Computed values

We ran GGA-PBEsol on B₂PSb (No. 122) and found that its volume is 14.3 Å³ per atom.

When Bi₂YS₄Cl (No. 12) (at 0.5 GPa) is calculated with r²SCAN, the volume is 24.5 Å³ per atom.

When TiW2Mn (P4/nmm) is calculated with r²SCAN, the volume is 14.6 Å³ per atom.

We ran rev-vdW-DF2 on TaW₃Se₈ (No. 44) (+1.5% uniaxial deformation along [100]) and found that its volume is 21.1 Å³ per atom.

When CaNiF₅ (No. 71) is calculated with SevenNet-0 (machine-learned potential) (remark: doubtful: it relaxed to a cell whose proportions differ from the given one's by over 8%), the volume is 14.7 Å³ per atom.

We ran SG4 on In₄BAs₃Sb₂ (No. 8) ((001) in-plane biaxial strain of +2%) and found that its volume is 27.4 Å³ per atom.

We ran r²SCAN-L on Cs₂MgSnTe₄ (No. 121) and found that its volume is 39.9 Å³ per atom.

When MgSc₄Ir₂ (No. 166) is calculated with GGA-PBEsol, the volume is 19.3 Å³ per atom.

When BaIrGeO₆ (No. 149) ((0001) in-plane biaxial strain of +1%) is calculated with N12, the volume is 14.6 Å³ per atom.

When C₆H₈N₂O₂ (No. 14) (at 3 GPa) is calculated with r²SCAN+D3(BJ), the volume is 7.4 Å³ per atom. Experimentally, C6H8N2O2 (P21/c) at ambient pressure has a volume of 8.64 Å³/atom (173 K, diffraction).

We ran rVV10 on C₂N₂Te₃ (No. 62) (at 0.5 GPa) and found that its volume is 24.7 Å³ per atom.

We ran r²SCAN+rVV10 on C₈H₁₀N₂ (No. 14) and found that its volume is 8.3 Å³ per atom. Experimentally, it has a volume of 9.35 Å³/atom (295 K, diffraction).

We ran PET-OMat-S (machine-learned potential) on ordered Ge₀.₈Sn₀.₂S₀.₄Se₀.₆ (No. 166) and found that its volume is 22.6 Å³ per atom.

When CsInI₃ (No. 148) is calculated with MS0, the volume is 45.9 Å³ per atom.

We ran BLYP on InGaZnO₄ (No. 160) ((112̄0) in-plane biaxial strain of -1.5%) and found that its volume is 12.4 Å³ per atom.

When PdAgZnTl (F-43m) is calculated with HSE06, the volume is 17.6 Å³ per atom.

We ran PET-OMAD-S (machine-learned potential) on GaB3P2Sb2 (Amm2) and found that its volume is 16.5 Å³ per atom.

We ran r²SCAN on MgGa6Al (P4/mmm) and found that its volume is 17.4 Å³ per atom.

When Ru₄Cu₃Al₃ (No. 8) ((001) in-plane biaxial strain of +0.8%) is calculated with PET-OMat-S (machine-learned potential), the volume is 13.3 Å³ per atom.

When ordered Sn₀.₅Ge₀.₅ (No. 186) is calculated with r²SCAN, the volume is 28.7 Å³ per atom.

We ran PET-OMat-S (machine-learned potential) on ordered Ta₀.₇₅Nb₀.₂₅ (No. 63) and found that its volume is 18.3 Å³ per atom.

When Sc₄Bi₃Se (No. 65) (P2/m ordered phase) is calculated with r²SCAN, the volume is 25.5 Å³ per atom.

We ran r²SCAN on W2S2TeSe (Imm2) and found that its volume is 21.2 Å³ per atom.

When cubic perovskite NaNbO₃ (at 4 GPa) is calculated with r²SCAN+D3(BJ), the volume is 12.0 Å³ per atom. Experimentally, NaNbO3 (Pm-3m) at ambient pressure has a volume of 12.24 Å³/atom (diffraction).